Computed values

When Mg2In3MnS8 [R-3m] (at a pressure of 1.5 GPa) is calculated with PBEsol+SOC, the net magnetization is 0.29 μB per atom. When Ca2CoPt3 [R-3m] is calculated with hybrid DFT (HSE06) (remark: not the ground state), the atomic volume is 18.3 A^3/atom. We ran PET-MAD-S 1.6 (machine-learned potential) on Pd6AuAg [P4/mmm] (constrained to the Pd6AuCu lattice) and found that its stiffness matrix element C44 is 77.93 GPa, its Poisson's ratio (Hill) is 0.377, its longitudinal acoustic velocity (polycrystalline average) is 4.399 km/s, its vt (polycrystal) is 1.956 km/s and its θD from the mean sound velocity is 267.1 K. When ZnBH5 [C2/c] is calculated with hybrid DFT (HSE06) (remark: doubtful), the hole effective mass mh* harmonically averaged over directions is 1.599 m_e. We ran TM on AuIn2 [Pnma] and found that its near-Fermi-level density of states (DOS, window half-width ≈ 0.4 eV) is 0.392 states/eV per atom. When Ca2Se3 [P-1] is calculated with hybrid DFT (HSE06), the calculated Eg is 1.73 eV. We ran rVV10 on CuCl2 [P21/c] and found that its net magnetization is 0.33 μB per atom. We ran HSE06+D3 on C13H10N4O5 [C2] and found that its calculated Eg is 2.96 eV. We ran DFT (r2SCAN) on Ti5NbNi6 [Immm] and found that its near-Fermi-level density of states (DOS, window half-width ≈ 0.4 eV) is 0.906 states/eV per atom, its G_VRH is 40.87 GPa, its VRH-averaged elastic modulus E is 113.8 GPa, its Poisson's ratio (Hill) is 0.392, its longitudinal acoustic velocity (polycrystalline average) is 5.708 km/s and its vt (polycrystal) is 2.403 km/s. When MgGeO3 [R32] is calculated with hybrid DFT (HSE06), the atomic volume is 9.6 A^3/atom. In experiments on MgGeO3 (C2/c), the volume is 10.88 Å³/atom (293 K, diffraction). We ran MACE-MPA-0+D3(BJ) (machine-learned potential) on C2Cl6Zn [P21/c] (at 2 GPa) and found that its atomic volume is 22.3 A^3/atom. When Sc5PSe4 [I4/m] ([100] axis strained uniaxially by +1.6%) is calculated with DFT (r2SCAN), the atomic volume is 20.4 A^3/atom. When LiVTe2 [P63/mmc] (on the lattice of LiNbTe2) is calculated with PET-MAD-S 1.6 (machine-learned potential), the stiffness matrix element C44 is 24.73 GPa, the Poisson's ratio (Hill) is 0.194, the longitudinal acoustic velocity (polycrystalline average) is 3.697 km/s, the vt (polycrystal) is 2.279 km/s and the θD from the mean sound velocity is 263.6 K. We ran DFT (r2SCAN) on HfTi3Se8 [C2/m] (-0.75% biaxial strain in the (001) plane) and found that its first-shell Se bond distance (max.) is 2.687 angstrom and its perpendicular strain ε⊥ along the (001) normal is 0.499 %. When Cr2TiTe2Se2 [Cm] ([100] axis strained uniaxially by -1.5%) is calculated with DFT (r2SCAN), the near-Fermi-level density of states (DOS, window half-width ≈ 0.2 eV) is 0.322 states/eV per atom, the spin polarization ratio near the Fermi energy is 47.17 % and the largest local magnetic moment (spin contribution) is 3.221 Bohr magnetons. When Nb2Pt7 [C2/m] is calculated with DFT (r2SCAN), the ρ is 17.63 g cm⁻³, the average nearest-neighbor distance is 2.593 angstrom, the lattice constant a is 4.969 angstrom, the unit-cell parameter b is 9.320 angstrom, the c-axis lattice parameter is 6.780 angstrom and the conventional-cell β is 111.5 °. We ran r2SCAN+rVV10 on La3Pt2Ge2 [Immm] and found that its formation enthalpy is -1.08 eV/atom. We ran DFT-PBEsol on PdSnTeSe3 [P21] (-1% uniaxial strain along [010]) and found that its atomic volume is 24.8 A^3/atom. We ran DFT-PBEsol on K2TaBr6 [Fm-3m] and found that its near-Fermi-level density of states (DOS, window half-width ≈ 0.2 eV) is 0.871 states/eV per atom. We ran DFT (r2SCAN) on Fe11Si [Cmmm] and found that its atomic volume is 11.5 A^3/atom. When La3FeO6 [Cmc21] is calculated with hybrid DFT (HSE06), the calculated Eg is 4.29 eV. We ran MACE-MPA-0 (machine-learned potential) on Nb2Ta3Mo4 [P-3m1] (remark: without LO-TO splitting) and found that its highest optical phonon frequency at Γ is 217 cm^-1. We ran DFT (r2SCAN) on Mn2B3 [P63/mmc] and found that its near-Fermi-level density of states (DOS, window half-width ≈ 0.2 eV) is 0.470 states/eV per atom. We ran HSE06+D3 on C7H8S [P21] (at 2 GPa) and found that its calculated Eg is 4.61 eV.